[hybrid DFT (HSE06)] Sr₃Ba₃B₂P₂O₆ in #187: calculated energy band gap = 2.73 eV
[GFN1-xTB (tight binding)] Zr₃S₂Se₄ in #164, ε_biax = +2% in the (0001) plane (remark: doubtful: it relaxed to a cell whose proportions differ from the given one's by over 8%): lowest optical phonon frequency at Γ (imaginary shown as negative) = 19.30 cm⁻¹
[DFT-PBEsol] PbNaCsF₆ in #149: average volume per atom = 21.4 Å^3/atom
[r²SCAN+rVV10] Co₂N (dicobalt nitride) in #58, ε_biax = +1.6% in the (001) plane: average DOS within approximately ±0.2 eV of the Fermi level = 0.797 states/eV per atom, elastic strain energy = 5.744 meV per atom, average in-plane normal stress (+ tensile, − compressive) = 6.463 GPa
[DFT (r2SCAN)] B20 iron monosilicide, ε_biax = +3% in the (001) plane (remark: without LO-TO splitting): highest optical phonon frequency at Γ = 470 cm⁻¹ [lab value: unstrained FeSi (cubic B20, P213): highest zone-centre phonon = 436 cm⁻¹ (Raman scattering)]
[hybrid DFT (HSE06)] ZrHfBa₂O₆ in #225: calculated energy band gap = 4.92 eV
[hybrid DFT (HSE06)] GaZn₂V in #123: lowest optical phonon frequency at Γ (imaginary shown as negative) = 156.7 cm⁻¹
[DFT-PBEsol] Zn₂BeSe₃ in #44: lowest optical phonon frequency at Γ (imaginary shown as negative) = 68.52 cm⁻¹, direction-averaged optical dielectric constant = 6.900, directionally averaged long-wavelength refractive index = 2.627 [lab value: Zn2BeSe3 (alloy, F-43m): refractive index = 2.4187 (ellipsometry in the visible)]
[PET-OMat-S (machine-learned potential)] Ga₃AlSbAs₃ in #6: average volume per atom = 25.2 Å^3/atom
[HISS] TiWSi₃C₅ in #156: average volume per atom = 11.2 Å^3/atom
[r²SCAN+SOC] RhZrHf₂ in #123, +1.6% strain along the [110] axis, no transverse cell relaxation: average DOS within approximately ±0.2 eV of the Fermi level = 0.901 states/eV per atom, mean Fermi velocity ⟨vF⟩ = 3.413 10⁵ m/s, elastic strain energy = 3.218 meV per atom, longitudinal stress in uniaxial tension (+) or compression (−) = 3.155 GPa
[DFT-PBEsol] RhZrLiSi in #216: compression modulus = 157 GPa
[AM05] Mg₂SiGeP₄ in #82: effective mass of electrons = 0.56 m_e
[DFT (r2SCAN)] Al₆Rh₄TiTa in #139: average volume per atom = 14.2 Å^3/atom
[DFT (r2SCAN)] In₃AlAg₄Mg₂Sr₂ in #8: average volume per atom = 24.3 Å^3/atom
[MACE-MPA-0 (machine-learned potential)] ZnTi₂Ge in #139: Hill shear modulus = 64.82 GPa, modulus of elasticity (Hill average) = 167.1 GPa, stiffness matrix element C11 = 172.9 GPa, stiffness matrix element C12 = 98.39 GPa, stiffness matrix element C13 = 109.9 GPa, stiffness matrix element C33 = 216.0 GPa